DFT (LDA) gives Ga4CdMgO8 (F-43m, no. 216) (under biaxial strain of -1% in the (001) plane) a calculated direct band gap of 2.428 eV.

DFT-PBE predicts that AlSc2Y3N6 (P3m1, no. 156) (under biaxial strain of -1% in the (0001) plane) has a calculated direct band gap of 0.893 eV.

GW (G0W0@PBE) gives NaI (Fm-3m, no. 225) a calculated direct band gap of 5.688 eV. In the lab, it shows a band gap of 5.9 eV.

optB88-vdW gives 2H-ScCuO2 (P63/mmc) (+2.4% biaxial strain in the (10-10) plane, other dimensions held) a calculated direct band gap of 2.400 eV. When unstrained ScCuO2 (3-layer polytype, R-3m) is measured, the optical gap is 3.88 eV (powder, UV-vis absorption spectra).

DFT-PBEsol predicts that Na4MgTe2Cl2 (I4/mmm) has a calculated direct band gap of 1.368 eV.

HSE06@PBE predicts that Nb2O5 (Pmmn, no. 59) (ε = +2% along [001], all other strain components zero) has a calculated direct band gap of 5.012 eV. Measurements on unstrained Nb2O5 (orthorhombic, Pbam) find a band gap of 3.5 eV.

HSE06@PBE predicts that ZrAl2MgO6 (P4/mmm, no. 123) has a calculated direct band gap of 4.705 eV.

DFT-PBE predicts that ordered Hf0.5Zr0.5Se2 (P21/m, no. 11) (-1% uniaxial deformation along [100]) has a calculated direct band gap of 0.749 eV.